copper bismuth sulfide (CuBiS2) (space group P3m1, trigonal) by GGA-PBE → volume 24.3 Å³ per atom [experiment: CuBiS2 (Pnma): volume = 21.85 Å³/atom (diffraction)]